First-principles data

Formula, Symmetry, System, Functional, Remark, Result, measured
USb2, #129, -, SevenNet-0 (machine-learned potential), -, V/N 26.9 Å^3/atom, volume = 26.59 Å³/atom (diffraction)
LiAuF2, #166, -, SevenNet-0 (machine-learned potential), without LO-TO splitting, highest phonon wavenumber at q = 0 (without LO–TO splitting) 475 1/cm, -
inverse spinel MgFe2O4, #74, -, r²SCAN, -, shear sound speed (polycrystalline) 4.245 km s⁻¹; Debye temperature (elastic) 647.5 K, -
C5H13Cl3N2Zn, #4, external pressure of 8 GPa, r²SCAN+rVV10, -, "calculated direct gap Eg,dir 6.116 eV", -
C6H9N3S2, #4, "(001) biaxial strain, ε = -2.4%", LDA, -, electron band mass 2.34 m_e, -
Ga2As2Se3Te3, #10, -, r²SCAN+D3(BJ), -, mean bond length between the As site and its 6 nearest neighbours 2.753 Å, -
TaPtSi, #62, "(001) biaxial strain, ε = +0.75%", HSE12, -, V/N 15.1 Å^3/atom, -
Ti3Al, #194, "[1-100], [0001] shear strain component = +3.6%", r²SCAN, -, mean nearest-neighbour distance 2.802 Å; shortest Ti–X distance (X in the first shell) 2.802 Å; largest Ti–ligand distance in the first coordination shell 2.947 Å, -